Simulation summary

compound & symmetry & measured & method & volume [Å³/atom] \\
\hline
tetragonal Co₃Ta & I4/mmm, No. 139 & Co3Ta (Pm-3m): volume = 12.36 Å³/atom (diffraction) & MACE-MPA-0 (machine-learned potential) & 12.3 \\